Calculated properties

Zr5N2 (C2/c), (1 0 0) slab by r2SCAN meta-GGA → non-dissociative H2O adsorption energy with the r2SCAN functional -1.20 eV
ZnMn2S4 (Fd-3m) by r2SCAN meta-GGA → mass density 3.90 g/cm^3, E_compound − E_competing phases 39 meV per atom, E_coh per atom 3.72 eV per atom, density of states at the Fermi level 0.43 per eV per atom
Cu4ScAl3(SO4)8 (C2/m) by r2SCANh → calculated band-gap energy 3.83 eV
MgHgSi2P4 (I-4), interstitial Au by the study of a defect (r2SCAN, against HSE06's band edges) → formation energy of the defect with the Fermi level at mid-gap, under growth conditions that favour it 1.70 eV, formation energy of the interstitial with the Fermi level at midgap, referenced to the pure element 1.35 eV
Y4BSe3 (R-3m) by r2SCAN meta-GGA → average volume per atom 23.0 Å³ per atom
TiNbN2 (P63/mmc) by r2SCAN meta-GGA → shear modulus 182 GPa, Young's modulus E 455 GPa
La2N (R-3m), (10-14) slab by r2SCAN+rVV10 → E_vac − EF 2.80 eV
Ti2TcOs (Fm-3m), (2 1 0) slab by r2SCAN+rVV10 → E_vac − EF 4.08 eV
MgSb4Te7 (P-3m1) by HSE06 hybrid DFT → calculated band-gap energy 0.58 eV
HfZrCuSi4 (Cmcm), (0 6 1) slab by the study of adsorption in BEEF-vdW (on RPBE's structures) → BEEF-vdW ensemble uncertainty in the H adsorption energy 0.06 eV
MgAs4 (P41212) by r2SCAN+rVV10 → ΔHf -0.30 eV per atom; vs observed: formation enthalpy = -126 kJ/mol, or -0.261 eV/atom (298 K)
C2F6 (C2/m) by r2SCAN+rVV10 → ΔHf -1.84 eV per atom
RbVO3 (Pbcm) by r2SCAN meta-GGA → average volume per atom 17.2 Å³ per atom; vs observed: volume = 17.18 Å³/atom (diffraction)
Nb8Zn (I4/mmm), (1 0 0) slab by r2SCAN meta-GGA → E_surf 2.34 J m-2
BaGe7N10 (Pc) by HSE06 hybrid DFT → average volume per atom 13.9 Å³ per atom
CaTaO2N (Pna21) by HSE06 hybrid DFT → average volume per atom 12.3 Å³ per atom
Ba3CaNb2O9 (P-3m1) by r2SCAN meta-GGA → ΔHf -3.26 eV per atom
GdNiZn (P-62m) by r2SCAN meta-GGA (remark: the magnetic order is undecided) → net magnetization 0.00 Bohr magnetons per atom
V2FeB2 (P4/mbm) by r2SCAN meta-GGA → site magnetic moment (max.) 2.12 Bohr magnetons, saturation magnetic polarisation Js 0.00 T, abs(P(EF)) 0.00 %, energetic preference for ferromagnetism over the lowest-lying alternative ordering -44 meV per magnetic atom
ZrSI (Pmmn) by r2SCAN+rVV10 → bulk modulus B0 32 GPa
ScAl53N54 (R3) by r2SCAN meta-GGA → net magnetization 0.00 Bohr magnetons per atom
Nb3Ni (Pm-3n) by r2SCAN meta-GGA → bulk modulus B0 191 GPa
BeAl2SiN4 (I-42m), (110) surface by r2SCAN+rVV10 (remark: from the mean of two faces 1.2 eV apart) → electron affinity χ from a semilocal functional 2.68 eV, ionisation potential from a semi-local functional 6.68 eV
PbIn26N27 (F-43m) by r2SCANh → ΔHf -0.05 eV per atom